According to DFT (r2SCAN), Hf2ZrGe2 (P4/mbm) has a calculated E_gap of 0.0 eV. At the G0W0 with spin-orbit coupling level, ordered Mg0.5Cd0.25Zn0.25Te (I-42m) shows a calculated E_gap of 2.7 eV. According to hybrid DFT (HSE06), ordered Cd0.2Zn0.8S (I-4) has a calculated E_gap of 3.0 eV. As measured, Cd0.2Zn0.8S (alloy, F-43m) has a band gap of 3.25 eV (film, 190 nm, optical absorption). According to hybrid DFT (HSE06), CuK2NbSe4 (Fddd) has a calculated E_gap of 2.5 eV. According to hybrid DFT (HSE06), chalcopyrite As2CdSi has a calculated E_gap of 1.5 eV. Experimentally, it has a band gap of 1.6 eV (chalcopyrite, 298 K). At the r2SCANh level, Bi8Ga16MoS31 (P1) shows a calculated E_gap of 1.5 eV. At the hybrid DFT (HSE06) level, O7PdSm4 (P-1) (remark: 4f levels left out) shows a calculated E_gap of 2.8 eV. According to HSEsol, Rb8Na16Sb7PSe32 (I-42m) has a calculated E_gap of 2.5 eV. At the DFT (r2SCAN) level, AuCu3-type In3Sc (Pm-3m) shows a calculated E_gap of 0.0 eV. According to hybrid DFT (HSE06), K2Se3Si (P-1) has a calculated E_gap of 3.1 eV. According to an optimally tuned hybrid with spin-orbit coupling, orthorhombic Bi2O5Si (Cmc2_1) has a calculated E_gap of 4.4 eV. At the hybrid DFT (HSE06) level, BiCa2CrO6 (Cmc2_1) shows a calculated E_gap of 2.5 eV. According to DFT (r2SCAN), PdZnZr (P6_3/mmc) has a calculated E_gap of 0.0 eV. According to DD-r2SCANH with spin-orbit coupling, N3ScY2 (P-3m1) has a calculated E_gap of 1.0 eV. At the GW (G0W0@r2SCAN) level, Ag2S (Cmcm) (start: r²SCAN) shows a calculated E_gap of 1.9 eV. Measurements on Ag2S (P21/c) find a band gap of 1.1 eV. At the G0W0 with spin-orbit coupling level, alpha-MoNa2O4 shows a calculated E_gap of 7.5 eV. As measured, it has an optical gap of 4.57 eV (absorption edge from [F(R)hv]^2 plot, UV-Vis diffuse reflectance). At the evGW0 level, 2H-CSi shows a calculated E_gap of 3.6 eV. When it is measured, the band gap is 3.3 eV (2H, 298 K, indirect, approximate). According to hybrid DFT (HSE06), ordered AgIn0.5Ga0.5Se2 (I-4) has a calculated E_gap of 1.2 eV. When AgIn0.5Ga0.5Se2 (alloy, I-42d) is measured, the band gap is 1.4 eV (optical transmission edge). At the evGW0 level, Al3N5Sr3 (P-1) shows a calculated E_gap of 3.9 eV. According to hybrid DFT (HSE06), Al5Sb3Te3 (Pmm2) has a calculated E_gap of 1.5 eV. According to hybrid DFT (HSE06), BiInTe (C2/m) has a calculated E_gap of 0.6 eV. According to GW (G0W0@r2SCAN), Ba3Ho2O6 (I4/mmm) (remark: 4f levels left out) has a calculated E_gap of 4.4 eV. According to DFT (r2SCAN), S2Sc4Tl (Cmcm) has a calculated E_gap of 0.0 eV. At the hybrid DFT (HSE06) level, B2S3 (P2_1/c) shows a calculated E_gap of 2.9 eV. As measured, B2S3 (phase not stated) has a band gap of 3.7 eV.